We ran DFT (r2SCAN) on the (010) surface of SnIn (space group C2/m) (6.7 Å film) and found that its electron work function is 4.13 eV.
When the Cr$_{2}$In(110) surface (space group I4/mmm) (8.5 Å thick layer) is calculated with DFT (PBEsol), the electron work function is 4.70 eV.
When a (001) film of PtAl (thickness ≈ 10 Å, Ga substituted for the outermost Al) is calculated with DFT (PBE), the electron work function is 4.57 eV.
When the (110) surface of TiTaRu2 (space group P4/mmm) (4.3 Å film) is calculated with DFT (PBE), the electron work function is 4.38 eV.
We ran DFT-LDA on a sheet of Ta3Te2S4 and found that its electron work function is 4.93 eV.
When the Ti$_{2}$HfCN$_{2}$(010) surface (space group Imm2) (8.7 Å thick layer) is calculated with DFT (r2SCAN), the electron work function is 2.91 eV.
We ran DFT (PBE) on the IrCu$_{2}$Al$_{3}$(100) surface (space group Cmmm) (4.2 Å thick layer) and found that its electron work function is 4.81 eV.
We ran optB88-vdW on the TiPdSi$_{2}$(100) surface (space group Pmn2$_{1}$) (7.8 Å thick layer) and found that its electron work function is 4.77 eV.
We ran DFT (PBE) on the (010) surface of ScInN2 (space group C2/m) (4.9 Å film) and found that its electron work function is 4.07 eV.
We ran DFT-LDA on the zirconium(III) nitride(10$\bar{1}$0) surface (space group P6$_{3}$/mmc) (8.2 Å thick layer) and found that its electron work function is 3.61 eV. In the lab, ZrN (Fm-3m) shows a work function of 3.9 eV.
When the (111) surface of Pd (space group Fm-3m) (17.9 Å film) is calculated with WC, the electron work function is 5.38 eV. When the (111) surface of Pd (Fm-3m) is measured, the work function is 5.55 eV ((111) face).
When a (100) film of MgAg3 (about 8 Å thick, with Zn for the outermost Mg) is calculated with DFT (PBEsol), the electron work function is 4.37 eV.